Calculated properties

Task: estimate the DFT (PBEsol) result for ordered WGe0.5Si1.5 (space group Pm, no. 6).
Answer: volume per atom 13.8 Å^3/atom

Task: estimate the DFT (PBE) result for ZrSiO4 (space group Amm2).
Answer: volume per atom 23.8 Å^3/atom
In experiments on ZrSiO4 (I41/amd), the volume is 10.94 Å³/atom (diffraction).

Q: What does DFT (PBE) give for β-Cu2P2O7 (space group C2/m, no. 12) (remark: doubtful)?
A: The volume per atom is 11.5 Å^3/atom.
Experiment gives it a volume of 10.91 Å³/atom (diffraction).

Task: estimate the CHGNet 0.3.0 (machine-learned potential) result for La2ScAlO6 (space group P4/mmm, no. 123).
Answer: volume per atom 12.4 Å^3/atom

Q: What does r2SCAN meta-GGA give for YPdCd (space group F-43m, no. 216)?
A: The volume per atom is 24.3 Å^3/atom.

Q: What does DFT (PBE) give for Ni2InSb (space group Pmn21) (+0.75% uniaxial strain along [010])?
A: The volume per atom is 17.0 Å^3/atom.

Task: estimate the DFT (PBEsol) result for SnSi2O6 (space group C222).
Answer: volume per atom 16.2 Å^3/atom

Task: estimate the PET-OMat-S+D3(BJ) (machine-learned potential) result for ordered RuGe0.75Si0.25 (space group R3, no. 146) (+2% biaxial strain in the (0001) plane).
Answer: volume per atom 14.2 Å^3/atom

Task: estimate the DFT (PBE) result for ordered Mg0.5Cd0.25Zn0.25O (space group Pm, no. 6) (+1.6% biaxial strain in the (001) plane).
Answer: volume per atom 13.5 Å^3/atom

Q: What does r2SCAN meta-GGA give for tetragonal Nb5Ge3 (+1% biaxial strain in the (001) plane)?
A: The volume per atom is 17.0 Å^3/atom.

Q: What does r²SCAN+rVV10 give for MoW2O9 (space group Cmmm)?
A: The volume per atom is 14.8 Å^3/atom.

Task: estimate the DFT (PBEsol) result for tetragonal Sr2MgWO6 (+1.6% uniaxial strain along [001]).
Answer: volume per atom 12.4 Å^3/atom

Q: What does DFT (PBE) give for B1 AgF?
A: The volume per atom is 15.7 Å^3/atom.
Experimentally, it has a volume of 14.89 Å³/atom (diffraction).

Q: What does DFT (PBE) give for TaVSe5 (space group I4mm, no. 107)?
A: The volume per atom is 37.7 Å^3/atom.

Task: estimate the GFN1-xTB (tight binding) result for face-centered cubic Pt.
Answer: volume per atom 17.3 Å^3/atom
In the lab, it shows a volume of 15.08 Å³/atom (diffraction).

Q: What does r2SCAN meta-GGA give for Na3YBr6 (space group Fm-3m) (at 2 GPa)?
A: The volume per atom is 31.7 Å^3/atom.